compound, space group, method, result
KLa3Te4, R-3m, r²SCAN, shear modulus 19 GPa; Young's modulus 49 GPa
SrSn(PO4)2, C2/c, an estimate of Ce³⁺'s light (r²SCAN+U ΔSCF and a learned potential's force constants), estimated Stokes shift of Ce³⁺ 0.13 eV; estimated width of each of Ce³⁺'s two emission bands at 300 K 150 meV